crystal, symmetry, system, measured, functional, result
hexagonal Si2GeSn, P-6m2, +1.2% biaxial strain in the (0001) plane, -, optB88-vdW, density of states within about 0.2 eV of the Fermi energy 0.119 states/eV per atom
rhombohedral FePt, R-3m, -, FePt (P4/mmm): ordered moment = 2.8 μB (for Fe), DFT-LDA, density of states within about 0.2 eV of the Fermi energy 0.817 states/eV per atom; average band velocity magnitude at EF 4.285 10⁵ m/s; near-EF spin polarization -38.41 %; max. atomic spin moment ms 2.778 Bohr magnetons
rhombohedral CrWCN, R3m, -, -, WC, density of states within about 0.2 eV of the Fermi energy 0.265 states/eV per atom; average band velocity magnitude at EF 3.940 10⁵ m/s; near-EF spin polarization -73.20 %; max. atomic spin moment ms 1.229 Bohr magnetons
VWO5, I4mm, at 4.5 GPa, -, GGA-PBEsol, density of states within about 0.2 eV of the Fermi energy 0.297 states/eV per atom
In2Te3, -, "nanosheet, +0.75% biaxial strain in its plane", -, revPBE, density of states within about 0.2 eV of the Fermi energy 0.356 states/eV per atom
TiNbRu4Al2, R-3m, -, -, GGA-PBE, density of states within about 0.2 eV of the Fermi energy 0.563 states/eV per atom
tetragonal TiNbC2, P4/mmm, -, -, GGA-PBE, density of states within about 0.2 eV of the Fermi energy 0.324 states/eV per atom; average band velocity magnitude at EF 6.183 10⁵ m/s; G_Hill 209.7 GPa; Young's modulus (Voigt–Reuss–Hill average) 503.5 GPa; C11 546.6 GPa; C12 179.2 GPa
AgIn2Sn2, I4/mmm, "+2% uniaxial strain along [110], other dimensions held", -, PBE+D3(BJ), density of states within about 0.2 eV of the Fermi energy 0.431 states/eV per atom
Pd3Ag3Sn2, Pmm2, -, -, GGA-PBEsol, density of states within about 0.2 eV of the Fermi energy 0.389 states/eV per atom
cubic LaB6, Pm-3m, on the lattice of YB6, "unstrained LaB6 (Pm-3m): Young's modulus = 488 GPa, C11 = 474 GPa (single crystal, 200 K, ultrasonic), C12 = 18.2 GPa (single crystal, 300 K, sound velocity), C44 = 90.1 GPa (single crystal, 300 K, sound velocity)", GGA-PBEsol, density of states within about 0.2 eV of the Fermi energy 0.119 states/eV per atom; G_Hill 144.8 GPa; Young's modulus (Voigt–Reuss–Hill average) 352.8 GPa; C11 543.2 GPa; C12 41.24 GPa; C44 98.52 GPa
tetragonal Si2CGe, P-4m2, +1% biaxial strain in the (001) plane, -, LDA (VWN), density of states within about 0.2 eV of the Fermi energy 0.178 states/eV per atom
rhombohedral NbMn, R-3m, -, -, revPBE, density of states within about 0.2 eV of the Fermi energy 0.984 states/eV per atom; average band velocity magnitude at EF 4.499 10⁵ m/s
cubic Ti4C3N, Pm-3m, -, -, GGA-PBEsol, density of states within about 0.2 eV of the Fermi energy 0.221 states/eV per atom; G_Hill 208.1 GPa; Young's modulus (Voigt–Reuss–Hill average) 499.3 GPa; C11 585.8 GPa; C12 123.2 GPa; C44 193.8 GPa
orthorhombic Ta2MoSi6, C222, -, -, r²SCAN, density of states within about 0.2 eV of the Fermi energy 0.269 states/eV per atom
1T-PtTe2, -, -, -, PBE+SOC, density of states within about 0.2 eV of the Fermi energy 0.430 states/eV per atom; average band velocity magnitude at EF 5.003 10⁵ m/s
rhombohedral Li4AuInSn2, R-3m, -, -, GGA-PBE, density of states within about 0.2 eV of the Fermi energy 0.312 states/eV per atom